As measured, AlSb (F-43m) has a zone-centre LO phonon of 345 cm⁻¹ (zincblende, 298 K). B3LYP gives AlSb (aluminum antimonide) [F-43m] a maximum phonon frequency at Γ with the non-analytical term correction of 329 1/cm and a zone-center LO phonon frequency of 329 1/cm.

Measurements on SnTe (Fm-3m) find a C44 of 9.69 GPa (298 K). B3LYP gives rock-salt tin telluride [Fm-3m] a C33 of 96.5 GPa, a C44 of 18.2 GPa and a C66 of 18.2 GPa.

As measured, CsBr (Pm-3m) has a band gap of 7.3 eV. LAK predicts that CsCl-type cesium bromide has a calculated bandgap energy of 5.28 eV.

r2SCAN meta-GGA predicts that chalcopyrite copper aluminum disulfide has a C33 of 124 GPa, a C44 of 52.9 GPa and a C66 of 52.1 GPa.

HLE17 predicts that TlInP2Se6 [P-1] (on the r2SCAN+rVV10 structure) has a calculated bandgap energy of 1.72 eV.

As measured, CdO (Fm-3m) has a formation enthalpy of -60.86 kcal/mol (cubic, 298 K). LAK predicts that CdO [Fm-3m] has a formation energy from the elements of -1.36 eV/atom.

When TlSbS2 (P-1) is measured, the band gap is 1.54 eV (300 K, indirect, electroabsorption). LAK predicts that weissbergite (thallium antimony sulfide) (remark: it relaxed far from the starting structure) has a calculated bandgap energy of 1.90 eV.

As measured, KEuPSe4 (P21/m) has a = 6.847, b = 6.952, c = 9.044 Å (crystal structure refinement, on the paper's own axes). DFT (PBEsol) gives KEuPSe4 [P21/m] a cell parameter a of 6.685 Å, a lattice parameter b of 6.816 Å, a cell length c of 9.107 Å and a unit cell parameter beta of 108.08 deg.

r²SCAN+D3 gives CsSCN (cesium thiocyanate) [Pnma] a calculated direct gap E_g^dir of 4.72 eV.

In experiments on Sc3In (P63/mmc), the ordered moment is 0.066 μB (for Sc, magnetisation). r²SCAN+D3 predicts that hexagonal Sc3In [P63/mmc] has a spin magnetic moment of Sc of 0.46 μB.

As measured, Li2O (Fm-3m) has a = 4.61 Å (fluorite). RPBE predicts that Li2O (lithium oxide) [Fm-3m] has a cell parameter a of 4.697 Å.

optB88-vdW predicts that TlHgCl3 [Pnma] has a formation energy from the elements of -0.96 eV/atom.

PBE+U predicts that Sr2Co2O5 [Ima2] has a formation energy from the elements of -2.05 eV/atom.

Experimentally, W (Im-3m) has a volume of 15.85 Å³/atom (298 K, diffraction). HSE06 hybrid DFT gives W [Im-3m] a volume per atom of 15.8 Å^3/atom.

r²SCAN+rVV10 gives BaGd2CuO5 (Gd211) [Pnma] a calculated direct gap E_g^dir of 1.64 eV.

r2SCAN meta-GGA predicts that CuAs2O4 (copper(II) metaarsenite) [P42/mbc] (remark: the highest polar mode's) has a zone-center transverse-optic mode frequency ω_TO of 749 1/cm.